When AgCl (Fm-3m) is measured, the smallest direct gap is 5.15 eV (single crystal, direct transition at zone centre).
Q: What does GGA-PBEsol give for rocksalt silver monochloride (No. 225)?
A: The computed minimum direct band gap is 3.069 eV.

Q: What does HSEsol give for Tl2BiSbSe4 (C2/m) (-2% biaxial strain in the (010) plane) (remark: doubtful: the step to a band edge, which was taken from another method's bands, may not hold here)?
A: The computed minimum direct band gap is 0.272 eV.

Task: estimate the HSE result for CsLuS2O8 (No. 12) ((100)-plane biaxial strain: +1.5%).
Answer: computed minimum direct band gap 7.254 eV

Task: estimate the GGA-PBEsol result for HfZrN2F2 (No. 115) (uniaxial strain ε = +3% along [110]).
Answer: computed minimum direct band gap 3.354 eV

In the lab, AlGaO3 (alloy, R-3c) shows a band gap of 6.45 eV (film, XPS energy-loss onset).
Task: estimate the HSE06@PBE result for AlGaO3 (No. 161).
Answer: computed minimum direct band gap 5.383 eV

Q: What does GW (G0W0@PBEsol) give for barium metasilicate (BaSiO3) (No. 38)?
A: The computed minimum direct band gap is 5.612 eV.

Q: What does HSE give for CdSnO2 (No. 129) (lattice parameters set to ZnSnO2 values)?
A: The computed minimum direct band gap is 1.148 eV.

Task: estimate the GGA-PBEsol result for MgCd2ZnSe4 (No. 38) (uniaxial strain ε = -3.6% along [100]).
Answer: computed minimum direct band gap 0.838 eV

Task: estimate the HSE06@PBE result for Ba3CaF8 (No. 221).
Answer: computed minimum direct band gap 8.169 eV

Task: estimate the DFT-LDA result for InGa3Se3S (No. 156) ((0001)-plane biaxial strain: -1.6%).
Answer: computed minimum direct band gap 0.990 eV

Q: What does DFT-LDA give for HfTiI8 (P2)?
A: The computed minimum direct band gap is 1.033 eV.

Task: estimate the GW (G0W0@PBE) result for zincblende tin monocarbide (No. 216).
Answer: computed minimum direct band gap 1.333 eV

Task: estimate the r²SCAN result for LuAlHfO5 (No. 38).
Answer: computed minimum direct band gap 4.106 eV

Q: What does GLLB-SC give for InTeI (No. 14)?
A: The computed minimum direct band gap is 2.006 eV.

Task: estimate the HSE result for lithium scandium oxide (LiScO2) (No. 194).
Answer: computed minimum direct band gap 5.452 eV

Q: What does DFT-LDA give for WMo3S3Se5 (P3m1)?
A: The computed minimum direct band gap is 0.490 eV.

Task: estimate the HSE result for SiGe3 (No. 115).
Answer: computed minimum direct band gap 1.259 eV

Task: estimate the PBE0@PBE result for Si2CN4 (No. 41).
Answer: computed minimum direct band gap 6.526 eV

Measurements on unstrained InGaO3 (β-Ga2O3 type, C2/m) find a band gap of 3.3 eV (approximate).
Q: What does GW (G0W0@PBE) give for InGaO3 (R3c) (+1.6% biaxial strain in the (11-20) plane)?
A: The computed minimum direct band gap is 2.958 eV.

Measurements on HgS (cinnabar (alpha), P3121) find a band gap of 2.1 eV (direct).
Q: What does HSE give for HgS (P63mc)?
A: The computed minimum direct band gap is 0.473 eV.

Q: What does DFT-LDA give for ZrSnO4 (P-3m1) (+1.5% biaxial strain in the (0001) plane)?
A: The computed minimum direct band gap is 2.354 eV.

In experiments on unstrained SrTiO3 (cubic perovskite, Pm-3m), the smallest direct gap is 3.75 eV (Γ-Γ).
Task: estimate the GGA-PBE result for strontium titanium trioxide (SrTiO3) (No. 160) ((11-20)-plane biaxial strain: +0.75%).
Answer: computed minimum direct band gap 2.702 eV

Q: What does GGA-PBEsol give for HgZnSiSe2S2 (P-4) (+1.5% biaxial strain in the (110) plane)?
A: The computed minimum direct band gap is 1.285 eV.

Task: estimate the HSE06@PBE result for CaGeF4 (No. 129).
Answer: computed minimum direct band gap 5.322 eV